Calculated properties

PBE+D3(BJ) gives MoTe2 [P21/m] a V/N of 24.2 Å3/atom. In the lab, MoTe2 (P63/mmc) shows a volume of 24.96 Å³/atom (diffraction).

SevenNet-0 (machine-learned potential) gives fluorite TiO2 [Fm-3m] a V/N of 9.3 Å3/atom. Experiment gives TiO2 (P42/mnm) a volume of 10.39 Å³/atom (diffraction).

PET-OMat-S (machine-learned potential) gives hexagonal CdAg [P-6m2] a V/N of 19.6 Å3/atom. When CdAg (Pm-3m) is measured, the volume is 18.46 Å³/atom (diffraction).

DFT-r2SCAN gives monoclinic BaBiO3 [C2/m] a V/N of 16.6 Å3/atom. When it is measured, the volume is 16.42 Å³/atom (diffraction).